Calculated properties

Task: estimate the LDA result for KLaHf₂O₆ (Amm2, no. 38) (remark: doubtful: it includes the strain energy of another functional's geometry).
Answer: E_form -3.59 eV/atom

Q: What does GGA-PBE give for cubic perovskite KNiF₃ (+1.6% biaxial strain in the (001) plane) (remark: doubtful; without LO-TO splitting)?
A: The highest Γ-point phonon frequency is 442 cm⁻¹.
Measurements on unstrained KNiF3 (Pm-3m) find a highest zone-centre phonon of 448 cm⁻¹ (at room temperature, by infrared reflectivity).

Q: What does r²SCAN give for Li₂TlVO₄ (P2/c, no. 13)?
A: The net magnetic moment μ is 0.00 μB/atom.

Task: estimate the GGA-PBE result for Hf₃CN (R3̄, no. 148).
Answer: near-Fermi-level density of states (DOS, window half-width ≈ 0.2 eV) 0.649 states/eV per atom

Task: estimate the MS2 result for YNi₂B₂C (I4/mmm, no. 139).
Answer: volume 10.7 Å³/atom

Task: estimate the MACE-MPA-0 (machine-learned potential) result for CoZnTe₂ (R3m, no. 160) (-1.5% uniaxial strain along [1-100]).
Answer: volume 26.5 Å³/atom

Task: estimate the GGA-PBEsol result for ordered Sn₀.₂Si₀.₈C (P3m1, no. 156) (+1% uniaxial strain along [1-100]).
Answer: orientationally averaged effective hole mass (harmonic average) 0.607 m0, strain energy per atom 1.269 meV per atom and σ (uniaxial, tension positive) 3.739 GPa

Task: estimate the GGA-PBEsol result for RuNiAl₂ (Cmmm, no. 65) (P4/mmm order with 67% unlike pairs).
Answer: volume 12.5 Å³/atom

Task: estimate the HSE06+D3(BJ) result for HgZn₅S₆ (P3m1, no. 156).
Answer: computed smallest direct gap 2.077 eV

Task: estimate the SCAN result for hexagonal-diamond Ge (P6₃/mmc, no. 194).
Answer: volume 22.9 Å³/atom
Measurements on Ge (Fd-3m) find a volume of 22.64 Å³/atom (298 K, diffraction).

Q: What does GGA-PBE give for CsTiCl₃ (P6₃/mmc, no. 194) (-1% biaxial strain in the (0001) plane)?
A: The volume is 28.1 Å³/atom.

Task: estimate the MACE-MPA-0 (machine-learned potential) result for ordered ZnS₀.₅Te₀.₅ (P3m1, no. 156) (remark: without LO-TO splitting).
Answer: highest Γ-point phonon frequency 259 cm⁻¹